formula  space group  system  method  remark  result  experiment
tetragonal Sb3S2  I4/mmm, no. 139  -  r²SCAN+rVV10  -  E_f 0.2 eV atom⁻¹  -
Ti4Si2CN  P-3m1  -  MACE-MPA-0 (machine-learned potential)  without LO-TO splitting  highest-frequency Γ mode without LO–TO splitting 552 1/cm  -
rhombohedral Be2Zn3S5  R3m, no. 160  at 5 GPa  DFT-PBEsol  -  atomic volume 16 A^3/atom  -
SrYMg4Pt2  Amm2  -  DFT-r2SCAN  -  E_f -0.7 eV atom⁻¹  -
orthorhombic SrSnO3  Imma, no. 74  -1% biaxial strain in the (100) plane  DFT-r2SCAN  -  median optical transition energy 9.679 eV; strain energy 3.147 meV/atom; direction-averaged in-plane stress σip (positive for tension) -3.535 GPa  -
rhombohedral Nb3CrN4  R-3m, no. 166  -  SCAN+rVV10  doubtful  total magnetic moment per atom 0.3 μB/atom  -
In4BiAs2Sb  P-4m2  -  TM  -  E_f 0.0 eV atom⁻¹  -
rhombohedral Nb4W2CoPt  R-3m, no. 166  -  MACE-MPA-0 (machine-learned potential)  -  elastic modulus C44 56.42 GPa; Poisson's ratio νH in the Hill approximation 0.373; polycrystalline longitudinal sound velocity 4.913 km/s; transverse elastic wave velocity in the polycrystal 2.210 km/s; Debye temperature ΘD from the average sound velocity 292.0 K  -
rhombohedral RuGaCl6  R-3, no. 148  -  DFT-r2SCAN  -  elastic modulus C44 38.10 GPa; highest spin moment of any atom 0.754 μB; Poisson's ratio νH in the Hill approximation 0.229; polycrystalline longitudinal sound velocity 4.728 km/s; transverse elastic wave velocity in the polycrystal 2.803 km/s; Debye temperature ΘD from the average sound velocity 335.8 K  -
tetragonal Ag2Al3  I4/mmm, no. 139  on the lattice of Ru2Al3  DFT-HSE06  -  density of states within about 0.2 eV of the Fermi energy 0.378 states/eV per atom  -
MnFe2Ni2Ir7  Cmm2  -  PET-OMat-S (machine-learned potential)  -  atomic volume 13 A^3/atom  -
triclinic C6H14Fe2N4O4Se2  P-1, no. 2  -  LDA+U  -  harmonic average of the effective mass of holes over crystal directions 2.551 m₀  -
rhombohedral BiAlF6  R-3, no. 148  -  DFT-r2SCAN  -  lattice parameter a 5.161 Å; unit cell dimension c 14.21 Å; theoretical density 5.316 g/cm^3; ⟨dNN⟩ 1.867 Å  -
monoclinic Pb2GeF8  C2/m, no. 12  -  DFT-r2SCAN  -  theoretical density 6.210 g/cm^3; ⟨dNN⟩ 2.008 Å; lattice parameter a 10.19 Å; lattice constant b 7.464 Å; unit cell dimension c 4.743 Å; β (conventional cell) 108.6 °  -
monoclinic SnNb2O6  C2/c, no. 15  -  DFT-r2SCAN  -  harmonic average of the effective mass of holes over crystal directions 0.966 m₀  -
orthorhombic FeCoPtNi  Pmmm, no. 47  +0.5% uniaxial strain along [010]  DFT-PBEsol  -  total magnetic moment per atom 1.4 μB/atom  unstrained Fe0.25Co0.25Ni0.25Pt0.25 (alloy, Fm-3m): saturation moment per atom 1.456 μB (50 K, isothermal magnetization curve)
CdP2  Pna21  at 2 GPa  DFT-PBEsol  -  harmonic average of the effective mass of holes over crystal directions 0.526 m₀  -
tetragonal K3AlF6  I4/mmm, no. 139  -  r²SCAN0  -  calculated smallest valence-to-conduction band gap at the same k-point 8.860 eV  -
Ni2InSn3  P42/mcm  -  PET-OMat-S (machine-learned potential)  -  bulk modulus 77 GPa  -
413 MAX phase Ti4AlN3  -  -  GFN1-xTB (tight binding)  -  atomic volume 10 A^3/atom  volume 11.33 Å³/atom (diffraction)
tetragonal HfV2WO10  P4, no. 75  -  PET-MAD-S 1.6 (machine-learned potential)  -  G_VRH 53.18 GPa; VRH-averaged elastic modulus E 129.3 GPa; elastic modulus C11 195.2 GPa; elastic modulus C12 -5.20 GPa; elastic modulus C13 29.74 GPa; elastic modulus C33 183.6 GPa  -
Fe6Si  R-3m  spins ferromagnetic  rSCAN  -  density of states within about 0.2 eV of the Fermi energy 0.622 states/eV per atom; spin polarization P close to the Fermi level -40.89 %; highest spin moment of any atom 2.613 μB  -
rhombohedral TiSHBr  R3m, no. 160  -  rVV10  -  harmonic average of the effective mass of holes over crystal directions 1.718 m₀; G_VRH 25.12 GPa; VRH-averaged elastic modulus E 64.31 GPa; elastic modulus C11 160.8 GPa; elastic modulus C12 50.90 GPa  -
monoclinic V5Ag7  C2/m, no. 12  on the lattice of V5Pd7  DFT-PBEsol  doubtful  density of states within about 0.4 eV of the Fermi energy 0.993 states/eV per atom; spin polarization P close to the Fermi level -1.39 %; highest spin moment of any atom 1.008 μB  -